DFT results

| compound | space group | case | functional | remark | result | measured |
|---|---|---|---|---|---|---|
| tetragonal Nb₃ZnIn₂ | P4/mmm | - | DFT-PBEsol | without LO-TO splitting | highest zone-center phonon frequency 244 cm⁻¹ | - |
| tetragonal BaCuTe₂ | P4/nmm | +1% biaxial strain parallel to (001) | DFT-PBEsol | - | density of states within about 0.2 eV of the Fermi level 0.249 states/eV per atom; energy relative to the unstrained cell 1.812 meV/atom; mean in-plane stress, positive in tension 0.897 GPa | - |
| corundum-type In2O3 | R-3c | +2.25% shear strain between [1-100] and [11-20] | DD-RSH-CAM | - | calculated smallest direct gap 3.560 eV | unstrained In2O3 (Ia-3): band gap = 2.93 eV (single crystal, photoelectron spectroscopy) |
| tetragonal Sb₄AlP₅ | I-4m2 | - | DFT-r2SCAN | - | density 4.256 g/cm³; mean distance to the nearest neighbour 2.566 Å; lattice constant a 3.837 Å; lattice constant c 35.46 Å; mean distance from the Sb site to its 4 nearest neighbours 2.684 Å | - |
| tetragonal TaWB | P4/mbm | - | HISS | - | volume 12.8 Å³ per atom | - |
| trigonal In₄Al₂SbAs₅ | P3m1 | - | PET-OMat-S+D3(BJ) (machine-learned potential) | - | formation energy -0.16 eV per atom | - |
| orthorhombic KCNS | Pbcm | ε_[100] = +3%, uniaxial | DFT (LDA) | doubtful | hole mass (harmonic mean over directions) 1.380 m_e | - |
| tetragonal ordered Sr₀.₅Ca₀.₅HfO₃ | P4/mmm | - | SevenNet-0 (machine-learned potential) | - | shear modulus (Hill average) 90.14 GPa; Young's modulus (Hill average) 229.2 GPa; elastic constant C11 341.8 GPa; elastic constant C12 82.05 GPa; elastic constant C13 79.78 GPa; elastic constant C33 338.4 GPa | - |
| tetragonal Ta₂Co₉Ni | P4/mmm | - | DFT-r2SCAN | without LO-TO splitting | highest zone-center phonon frequency 276 cm⁻¹ | - |
| triclinic ordered Mg₅N₂Se₀.₅S₁.₅ | P1 | - | DFT-PBEsol | - | mean electron effective mass 0.21 electron masses | - |
| tetragonal Ba₄BiTe₂I | I4/mmm | - | GW (G0W0 from r2SCAN) | - | calculated band gap 1.43 eV | - |
| monoclinic MnRuSi | Cm | - | SevenNet-l3i5 (machine-learned potential) | - | volume 12.3 Å³ per atom | - |
| monoclinic SrCr₂O₅ | P2₁/m | - | DFT-PBEsol | - | mean distance from the Cr site to its first shell of neighbours 1.669 Å | - |
| triclinic C₇H₆N₄Te | P-1 | - | HSE06+D3 | - | volume 11.8 Å³ per atom | - |
| cubic CoRu₇ | Fm-3m | - | RPA@PBEsol | doubtful: it includes the strain energy of another functional's geometry | formation energy 0.14 eV per atom | - |
| trigonal CaTiSeO₆ | P-31c | - | SevenNet-0 (machine-learned potential) | - | bulk modulus 100 GPa | - |
| rhombohedral BaBi₂Al₂O₇ | R32 | ε_[0001] = -2%, uniaxial | DFT-r2SCAN | - | volume 17.5 Å³ per atom | - |
| C20H14N2 | P-1 | at 2 GPa | r2SCAN+D3(BJ)-ATM | - | calculated smallest direct gap 2.205 eV | - |
| orthorhombic-I HfO₂ | - | ε_[100] = +2%, uniaxial | DFT-HSE06 | - | calculated smallest direct gap 6.056 eV | unstrained HfO2 (monoclinic, P21/c): smallest direct gap = 5.61 eV (powder, 300 K, diffuse reflectance) |
| keatite (SiO₂) | - | -4.5% strain along [110], no Poisson relaxation | DFT-r2SCAN | - | mean electron effective mass 0.54 electron masses | SiO2 (amorphous): electron mass = 0.5 m_e (film, tunnelling effective mass, thermally grown thin oxide, Fowler-Nordheim tunnelling) |
| Nb3In | Pm-3n | -0.75% uniaxial strain along [110] | DFT-PBEsol | - | density of states within about 0.2 eV of the Fermi level 1.493 states/eV per atom; energy relative to the unstrained cell -1.059 meV/atom; uniaxial stress, positive in tension 0.971 GPa | - |
| cubic Bi₂Ir₂O₇ | Fd-3m | -0.75% biaxial strain parallel to (111) | r2SCAN-L | - | volume 12.7 Å³ per atom | - |
| triclinic Ta₄Nb₇ | P-1 | -0.5% biaxial strain parallel to (001) | PET-MAD-S 1.6 (machine-learned potential) | - | energy relative to the unstrained cell 0.309 meV/atom; mean in-plane stress, positive in tension -0.489 GPa | - |
| monoclinic Rb₂LaInO₄ | P2/m | - | N12-SX | - | calculated smallest direct gap 3.744 eV; hole mass (harmonic mean over directions) 1.533 m_e | - |
| hexagonal NbS₂ | P6₃/mmc | ε_[11-20] = -2%, uniaxial | rVV10 | - | calculated band gap 0.00 eV | unstrained NbS2 (2H, P63/mmc): band gap = 0 eV (a metal, no gap) |
| tetragonal MgIn₂Se₄ | P-42m | - | DFT (LDA) | - | formation energy -0.73 eV per atom | - |
| tetragonal Na₂ScH₅ | P4/mmm | - | N12 | - | calculated band gap 1.42 eV | - |
| orthorhombic TaMnNi₅Rh | Pmmm | - | DFT-r2SCAN | - | lattice constant a 3.657 Å; lattice constant b 5.136 Å; lattice constant c 5.166 Å; density 10.82 g/cm³; mean distance to the nearest neighbour 2.531 Å; shortest distance from Mn to its first shell of neighbours 2.568 Å | - |
| tetragonal Ir₈Ni | I4/mmm | - | DFT-PBEsol | - | density of states within about 0.2 eV of the Fermi level 1.090 states/eV per atom | - |
| trigonal SrHfN₂O₈ | P-3 | - | RPA@r2SCAN | - | formation energy -1.34 eV per atom | - |
| monoclinic MgMnO₂ | P2₁/m | [100], [010] shear strain component = +2.25% | DFT-PBEsol | doubtful | mean electron effective mass 1.82 electron masses | - |
| tetragonal BaCu₂P₂ | P4/nmm | -1.5% biaxial strain parallel to (001) | DFT-PBEsol | - | density of states within about 0.2 eV of the Fermi level 0.366 states/eV per atom; mean in-plane stress, positive in tension -2.261 GPa | - |